- zincochromite (ZnCr₂O₄): LAK (remark: without LO-TO splitting) ω_max(Γ) 676 cm^-1; vs expt.: highest zone-centre phonon 684 cm⁻¹ (cubic normal spinel, powder, 300 K, Raman)
- layered LiCoO₂: revPBE (remark: without LO-TO splitting) ω_max(Γ) 559 cm^-1; vs expt.: highest zone-centre phonon 595 cm⁻¹ (rhombohedral layered, Raman spectroscopy)
- Ge: PET-OMat, harmonic, on a structure that the potential relaxed and DFT didn't (remark: without LO-TO splitting) ω_max(Γ) 277 cm^-1; vs expt.: highest zone-centre phonon 300.6 cm⁻¹ (diamond, Raman)
- zinc-blende BP (space group F-43m): r2SCAN+rVV10 (remark: without LO-TO splitting) ω_max(Γ) 822 cm^-1; vs expt.: highest zone-centre phonon 794 cm⁻¹ (zinc blende, 300 K, Raman scattering)
- zinc-blende GaSb (space group F-43m): vdW-DF2 (remark: without LO-TO splitting) ω_max(Γ) 182 cm^-1; vs expt.: highest zone-centre phonon 226 cm⁻¹ (by Raman scattering, on a bulk sample)
- LiTi₂O₄ spinel: r2SCAN+U (remark: without LO-TO splitting) ω_max(Γ) 637 cm^-1; vs expt.: LiTi2O4 (Fd-3m): highest zone-centre phonon 625 cm⁻¹ (at 294 K, by Raman scattering, on a single-crystalline film)
- Li3NiCoMnO6 (space group C2): r2SCAN+D3 (remark: without LO-TO splitting) ω_max(Γ) 616 cm^-1
- Al2W3O12 (space group Pbcn): r2SCAN0 (remark: without LO-TO splitting) ω_max(Γ) 1102 cm^-1
- YbTe (space group Fm3̄m, cubic): r2SCAN meta-GGA (remark: without LO-TO splitting) ω_max(Γ) 116 cm^-1; vs expt.: zone-centre TO phonon 98 cm⁻¹ (IR)
- Ag2WO4 (space group Pnn2): PBE0 (remark: without LO-TO splitting) ω_max(Γ) 925 cm^-1; vs expt.: Ag2WO4 (Fd-3m): highest zone-centre phonon 912 cm⁻¹ (powder, micro-Raman)
- rock-salt RbI (space group Fm3̄m, cubic): PET-MAD, harmonic, on a structure that the potential relaxed and DFT didn't (remark: without LO-TO splitting) ω_max(Γ) 76 cm^-1; vs expt.: RbI (Fm-3m): highest zone-centre phonon 76 cm⁻¹ (film, far-infrared transmission)
- TiS₃ (space group P2₁/m, monoclinic): PET-OMAD, harmonic, on a structure that the potential relaxed and DFT didn't (remark: without LO-TO splitting) ω_max(Γ) 531 cm^-1; vs expt.: highest zone-centre phonon 556 cm⁻¹ (monoclinic, 300 K, Raman spectroscopy)
- fluorite CeO₂: PBE+D3 (remark: without LO-TO splitting) ω_max(Γ) 429 cm^-1; vs expt.: highest zone-centre phonon 465 cm⁻¹ (fluorite)
- scheelite-type BaWO4 (space group I41/a): PBE+U (remark: without LO-TO splitting) ω_max(Γ) 902 cm^-1; vs expt.: highest zone-centre phonon 924 cm⁻¹ (scheelite, tetragonal, powder, Raman)
- orthorhombic PdSe₂ (space group Pbca, orthorhombic): vdW-DF3-opt2 (remark: without LO-TO splitting) ω_max(Γ) 197 cm^-1; vs expt.: highest zone-centre phonon 271.5 cm⁻¹ (orthorhombic puckered pentagonal layered, 300 K, Raman)
- LiYF₄ (space group I4₁/a, tetragonal): PET-OMAD, harmonic, on a structure that the potential relaxed and DFT didn't (remark: without LO-TO splitting) ω_max(Γ) 455 cm^-1; vs expt.: highest zone-centre phonon 447 cm⁻¹ (Raman)
- CdCl2 (space group R-3m): r2SCAN+rVV10, harmonic (remark: without LO-TO splitting) ω_max(Γ) 233 cm^-1
- AlSb: GGA-PBEsol (remark: without LO-TO splitting) ω_max(Γ) 311 cm^-1; vs expt.: highest zone-centre phonon 319 cm⁻¹ (infrared reststrahlen reflectivity)
- TbMnO3 (space group Pnma): HSE06 hybrid DFT (remark: without LO-TO splitting) ω_max(Γ) 678 cm^-1; vs expt.: highest zone-centre phonon 612.2 cm⁻¹ (powder, polarized micro-Raman at room temperature)
- 1T-ZrSe₂ (space group P3̄m1, trigonal): optB88-vdW (remark: without LO-TO splitting) ω_max(Γ) 240 cm^-1
- RuO₂ (space group P4₂/mnm, tetragonal): PBE+D3 (remark: without LO-TO splitting) ω_max(Γ) 698 cm^-1; vs expt.: highest zone-centre phonon 716 cm⁻¹ (rutile, single crystal, B2g, highest of Raman-active modes only, Raman scattering)
- CuFeS₂ (space group I4̄2d, tetragonal): BEEF-vdW (remark: without LO-TO splitting) ω_max(Γ) 343 cm^-1
- rock-salt CaSe (space group Fm3̄m, cubic): MS2 (remark: without LO-TO splitting) ω_max(Γ) 181 cm^-1; vs expt.: highest zone-centre phonon 168 cm⁻¹ (single crystal, infrared reflection)
- beta-Cs₂SO₄: r2SCAN meta-GGA (remark: without LO-TO splitting) ω_max(Γ) 1134 cm^-1
- ilmenite NiTiO₃ (space group R3̄, rhombohedral): r2SCANh (remark: without LO-TO splitting) ω_max(Γ) 721 cm^-1; vs expt.: highest zone-centre phonon 705 cm⁻¹ (powder, Raman spectroscopy)
- delafossite CuFeO₂ (space group R3̄m, rhombohedral): revPBE+D3 (remark: without LO-TO splitting) ω_max(Γ) 632 cm^-1; vs expt.: highest zone-centre phonon 692 cm⁻¹ (delafossite 3R rhombohedral, single crystal, 300 K, polarized micro-Raman)
- BaFe12O19 (space group P63/mmc): r2SCAN+D3 (remark: D3 may have made this false; without LO-TO splitting) ω_max(Γ) 694 cm^-1; vs expt.: BaFe12O19 (M-type hexaferrite (magnetoplumbite), P63/mmc): highest zone-centre phonon 720 cm⁻¹ (film, Raman scattering)
- Cs2HfF6 (space group P-3m1): revTPSS (remark: without LO-TO splitting) ω_max(Γ) 577 cm^-1
- Mg2Si (space group Fm-3m): revPBE+D3 (remark: without LO-TO splitting) ω_max(Γ) 308 cm^-1; vs expt.: highest zone-centre phonon 266.9 cm⁻¹ (300 K, infrared-active TO mode)
- 2H-WSe₂ (space group P6₃/mmc, hexagonal): revPBE+D3 (remark: without LO-TO splitting) ω_max(Γ) 311 cm^-1; vs expt.: highest zone-centre phonon 310 cm⁻¹ (resonant Raman scattering)
- Cr₂O₃ (space group R3̄c, rhombohedral): PBE+D3 (remark: without LO-TO splitting) ω_max(Γ) 635 cm^-1
- spinel ZnGa₂O₄ (space group Fd3̄m, cubic): PET-OMat, harmonic, on a structure that the potential relaxed and DFT didn't (remark: without LO-TO splitting) ω_max(Γ) 660 cm^-1; vs expt.: highest zone-centre phonon 714 cm⁻¹ (Raman)